When a (100)-oriented surface of tetragonal Mn2FeCo (space group I4/mmm) (5.2 Å film) is calculated with DFT-r2SCAN (remark: doubtful), the workfunction is 4.7 eV.

We ran DFT-HSE06 on substitutional tantalum on the strontium site (Ta_Sr) in tetragonal SrTiO3 (space group I4/mcm) (1 in 8) and found that its substitution energy is 6.7 eV.

When a neutral aluminum vacancy (V_Al) (site 2 of 4) in orthorhombic Al7P6As (space group Imm2) (28-atom cell) is calculated with SCAN+rVV10 (remark: doubtful: the moment doesn't fit the electron count, so bands are partly filled on this k-mesh), the net spin magnetic moment per cell is 1.345 μB and the largest local spin magnetic moment μ_spin is 0.225 μB.

When substitutional indium on the silver site (In_Ag) in beta-AgAlO2 (1 in 8) is calculated with r2SCAN+rVV10 (remark: doubtful: it includes the strain energy of another functional's geometry), the substitution energy is -0.6 eV.

When a (110)-oriented surface of tetragonal ordered PbS0.6Se0.4 (space group I4/mmm) (12.0 Å film) is calculated with DFT-HSE06, the ionization potential (IP) is 4.7 eV.

We ran DFT-HSE06 on substitutional silicon on the germanium site (Si_Ge) in hexagonal Mn3Cu4Ge2 (space group P-62m) (1 in 6) and found that its D(E) averaged from about 0.4 eV below to about 0.4 eV above EF is 0.232 states/eV per atom, its spin polarization P close to the Fermi level is -9.24 %, its net spin magnetic moment per cell is 32.99 μB and its largest local spin magnetic moment μ_spin is 3.896 μB.

We ran PET-OMat-S (machine-learned potential) on orthorhombic TaMn4Cr (space group Amm2) and found that its mean atomic volume is 12 Å³/atom.

We ran DFT-PBEsol on a thin film exposing the (110) face of HfAu2Zn (about 9 Å thick, with Zr for the outermost Hf) and found that its workfunction is 4.6 eV.

When substitutional copper on the nickel site (Cu_Ni) (site 2 of 3) in monoclinic PtNi3Ge4 (space group Pm) (16.7% Cu) is calculated with DFT (LDA), the D(E) averaged from about 0.4 eV below to about 0.4 eV above EF is 0.345 states/eV per atom.

We ran DFT-PBEsol on a neutral aluminum vacancy (V_Al) (site 3 of 3) in tetragonal Ba2GaAl4Si3 (space group P-4m2) (40-atom cell, from the pure elements) (remark: doubtful) and found that its E_f is 0.7 eV.

When monoclinic Ti2Rh2ZnCu (space group C2/m) is calculated with PET-OMat-S (machine-learned potential), the shear modulus (VRH average) is 50.02 GPa, the aggregate Young's modulus Y (VRH) is 135.4 GPa, the maximum phonon frequency at Γ (simulation cell) is 263.5 cm^-1, the Poisson's ratio from the Hill-averaged bulk and shear moduli is 0.354, the vL (polycrystal) is 5.228 km/s and the aggregate shear-wave velocity VS is 2.488 km/s.

We ran DFT-PBEsol on a (10-10)-oriented surface of hexagonal Ti2Mn3Si (space group P6_3/mmc) (12.2 Å film) and found that its net magnetization is 0.2 μB per atom.

We ran DFT-HSE06 on a (110)-oriented surface of tetragonal ScTi2Ru3 (space group P4/mmm) (8.7 Å film) and found that its calculated VBM–CBM gap is 0.0 eV.

We ran BLYP on a neutral oxygen vacancy (V_O) (site 3 of 3) in monoclinic MgNb2O6 (space group P2_1/c) (36-atom cell, from the pure elements) (remark: doubtful: it includes the strain energy of another functional's geometry) and found that its E_f is 5.9 eV.

We ran DFT-PBEsol on the neutral fluorine self-interstitial (F_i) in monoclinic SrCrF5 (space group C2/c) (28-atom cell, from the pure elements) and found that its E_f is -1.4 eV.

We ran SCAN on a neutral calcium vacancy (V_Ca) in tetragonal CaGa3Al (space group I4mm) (25-atom cell) and found that its D(E) averaged from about 0.4 eV below to about 0.4 eV above EF is 0.273 states/eV per atom.

When a (100)-oriented surface of monoclinic ZrS2 (space group P2_1/m) (19.2 Å film) is calculated with optB88-vdW, the ionization potential (IP) is 6.3 eV. As measured, ZrS2 (P-3m1) has an ionisation energy of 6.9 eV (single crystal, (001) face, photoemission threshold).

We ran DFT-r2SCAN on a (11-20)-oriented surface of rhombohedral ScZr2Rh4Zn (space group R-3m) (11.2 Å film) and found that its specific surface energy is 1.7 J/m².

We ran DFT-PBEsol on a sheet of VPt3S3Se5 (space group Cm) (2 layers) and found that its net magnetization is 0.1 μB per atom.

We ran OFR2 on Zr5Al3 (space group I4/mcm) and found that its D(E) averaged from about 0.4 eV below to about 0.4 eV above EF is 1.093 states/eV per atom.

We ran HISS on a (001)-oriented surface of monoclinic BaTiS4 (space group C2/c) (5.6 Å film) and found that its calculated VBM–CBM gap is 3.0 eV.

When hexagonal HfV2B6 (space group P6/mmm) is calculated with DFT-PBEsol, the D(E) averaged from about 0.2 eV below to about 0.2 eV above EF is 0.378 states/eV per atom.

We ran DFT-PBEsol on Na3LiWO5 (space group P-1) and found that its calculated maximum gap around the Fermi energy is 3.540 eV and its calculated energy of the lowest unoccupied state relative to the highest occupied state is 3.540 eV.

When a neutral Ti vacancy in Ti2PtPd (space group Cmmm) (32-atom cell, from the pure elements) is calculated with DFT-PBEsol, the E_f is 2.1 eV.

When Pb8S5Se3 (space group Pmm2) is calculated with HLE17, the calculated maximum gap around the Fermi energy is 1.230 eV and the calculated energy of the lowest unoccupied state relative to the highest occupied state is 1.230 eV.

We ran PET-OMat-S (machine-learned potential) on a neutral iridium vacancy (V_Ir) in tetragonal Ir2Zn2B (space group P4/mbm) (40-atom cell, from the pure elements) and found that its E_f is 1.4 eV.

We ran DFT-PBEsol on a (110)-oriented surface of tetragonal Hf2TiNi (space group P4/mmm) (6.6 Å film) and found that its specific surface energy is 1.9 J/m².

We ran PET-OMat-S (machine-learned potential) on a (110)-oriented surface of cubic CoNiZn2 (space group Fm-3m) (4.0 Å film) and found that its specific surface energy is 1.5 J/m².

When a (100)-oriented surface of orthorhombic Ba2MgAs2 (space group Cmc2_1) (9.1 Å film) is calculated with DFT-r2SCAN, the specific surface energy is 0.8 J/m².

When trigonal BaPtTeO6 (space group P312) is calculated with HISS, the average electron effective mass is 1.47 m_0.

We ran DFT-PBEsol on a neutral scandium vacancy (V_Sc) (4-fold site) in monoclinic Sc4GeO8 (space group C2/m) (26-atom cell, from the pure elements) (remark: doubtful) and found that its E_f is 12.7 eV.

When Ta2VMo3 (space group R-3m) is calculated with r2SCAN+SOC, the D(E) averaged from about 0.4 eV below to about 0.4 eV above EF is 0.736 states/eV per atom and the TaV2–TaMo2 mixing energy (Fd-3m endmembers as reference) is -63.41 meV/atom.